crystal & space group & system & experiment & functional & volume [Å³ per atom] \\
\hline
KNaMgO2 & C2/c & - & - & r2SCAN meta-GGA & 15.1 \\
C3H7O3Br & P1 & no spin & - & r2SCAN+D4 & 11.1 \\
CrWCl6 & P-62m & - & - & r2SCAN+U+rVV10 & 24.4 \\
Tl2PoSe4 & I-42d, No. 122 & - & - & r2SCAN+rVV10 & 30.3 \\
LiAgAl2Se4 & I-4, No. 82 & - & - & r2SCAN meta-GGA & 23.9 \\
cubic perovskite strontium ferrate(IV) & Pm-3m, No. 221 & - & - & DFT (PBE) & 11.3 \\
BiZnO2Cl & P4mm, No. 99 & - & - & r2SCAN+rVV10 & 17.6 \\
BaMnRhP2 & P4/nmm, No. 129 & - & - & r2SCAN meta-GGA & 20.5 \\
ZrOSe & P4/nmm & - & - & r2SCAN+D4 & 14.9 \\
Zr2CH2 & P-3m1, No. 164 & - & - & DFT (PBE) & 10.7 \\
Na2Li2PbO4 & Cmcm, No. 63 & - & - & r2SCAN meta-GGA & 13.1 \\
Y2Ni8B2H3 & P6mm & - & - & DFT (PBE) & 10.7 \\
ThO(CN2) & P21/m, No. 11 & - & - & r2SCAN meta-GGA & 13.0 \\
NaFe2PN4 & Pmn21, No. 31 & - & - & r2SCAN meta-GGA & 11.2 \\
Cu2Be3S4 & P-43m, No. 215 & - & - & DFT (PBE) & 15.2 \\
BaSrP2Se6 & P21, No. 4 & - & - & HSEsol & 27.3 \\
thallous carbonate (Tl2CO3) & R32, No. 155 & - & - & r2SCAN meta-GGA & 21.3 \\
Cd2Fe3O8 & C2, No. 5 & - & - & r2SCAN meta-GGA & 11.4 \\
Eu3Ni4Ga4 & I-43m, No. 217 & - & volume 19.21 Å³/atom (diffraction) & DFT (PBE) & 19.0 \\
Cs2KMnF6 & I4/mmm, No. 139 & - & - & r2SCAN+U & 18.5 \\
Fe2V2O7 & P-1 & - & - & r2SCAN meta-GGA & 10.1 \\
manganese(II) metavanadate (MnV2O6) & C2/c, No. 15 & - & MnV2O6 (C2/m): volume 11.39 Å³/atom (diffraction) & r2SCAN+U & 14.0 \\
CsReBr2Cl2 & C2/c, No. 15 & - & - & r2SCAN+rVV10 & 30.5 \\
dirubidium manganese tetrachloride (Rb2MnCl4) & I4/mmm, No. 139 & - & volume 29.40 Å³/atom (diffraction) & r2SCAN+U+rVV10 & 28.9 \\
KCo2Sn2 & I4/mmm, No. 139 & - & - & r2SCAN meta-GGA & 22.2 \\
Ti3C2 & P-3m1, No. 164 & - & - & r2SCAN meta-GGA & 12.1 \\
TiOF & Pmmn & - & - & r2SCAN+rVV10 & 11.2 \\
LiTa(BO3)2 & R-3, No. 148 & - & - & HSE06 hybrid DFT & 10.0 \\
ZnMoTeO6 & P21212, No. 18 & - & volume 13.16 Å³/atom (293 K, diffraction) & r2SCAN+rVV10 & 12.9 \\
TiCl3 & C2/m & no spin & TiCl3 (C2/m): volume 23.39 Å³/atom (diffraction) & DFT (PBE) & 27.1 \\
B3AsO6 & P31m, No. 157 & - & - & r2SCAN+rVV10 & 10.2 \\
Cr5ReB4 & Amm2, No. 38 & - & - & r2SCAN meta-GGA & 9.2 \\